First-principles data

AsBr2O18Pb4Sb5 [P3, trigonal] was studied in HSE06+D3, where its computed E_g (direct) equals 3.13 eV, its computed energy gap including spin-orbit interaction equals 2.62 eV, its mass per unit volume equals 6.72 g/cc and its decomposition energy ΔE_d (compound minus competing phases) equals 37 meV atom⁻¹. Within HSE06 hybrid DFT, Ta2WO8 [Pma2] is found to have a computed E_g (direct) of 4.15 eV. Within r2SCANh, wurtzite AsGa [P6_3mc, hexagonal] is found to have a computed E_g (direct) of 1.50 eV, a mass per unit volume of 5.31 g/cc and a decomposition energy ΔE_d (compound minus competing phases) of 12 meV atom⁻¹. Measurements on AsGa (F-43m) find a band gap of 1.42 eV (300 K, bulk). Measurements on AsGa (zincblende, F-43m) find a density of 5.316 g/cm³ (300 K). Within HSE06 hybrid DFT, Al3AsS3 [C222_1, orthorhombic] is found to have a computed E_g (direct) of 3.02 eV. Within HSE06 hybrid DFT, BaZnSi3P4 [P21/m] is found to have a computed E_g (direct) of 1.55 eV and a computed energy gap including spin-orbit interaction of 1.29 eV. Within HSE06 hybrid DFT, DyO4Pa [Fd-3m, cubic] (remark: 4f levels left out) is found to have a computed E_g (direct) of 4.41 eV. Within HSE06 hybrid DFT, AsY [F-43m, cubic] is found to have a computed E_g (direct) of 2.28 eV and a mass per unit volume of 4.05 g/cc. In experiments on AsY (Fm-3m), the density is 5.59 g/cm³ (298 K). InGa3O6 [Cm] was studied in HSE06 hybrid DFT, where its computed E_g (direct) equals 3.74 eV and its computed energy gap including spin-orbit interaction equals 3.67 eV. Experiment gives (In0.25Ga0.75)2O3 (alloy) a band gap of 4.55 eV (PLD film). Experiment gives In0.5Ga1.5O3 (alloy, monoclinic beta-Ga2O3 type (dominant), C2/m) a band gap of 4.55 eV (film). Within HSE06 hybrid DFT, LuO6V2 [C2/m, monoclinic] is found to have a computed E_g (direct) of 2.52 eV, a mass per unit volume of 5.79 g/cc and a decomposition energy ΔE_d (compound minus competing phases) of 90 meV atom⁻¹. Within HSE06 hybrid DFT, KP5Si25 [Imm2, orthorhombic] is found to have a computed E_g (direct) of 0.65 eV. Within HSE06 hybrid DFT, As4Cs3Ga7Ge6 [F-43m, cubic] is found to have a computed E_g (direct) of 0.16 eV. Na2O4Se [Fddd, orthorhombic] was studied in HSE06 hybrid DFT, where its computed E_g (direct) equals 5.69 eV.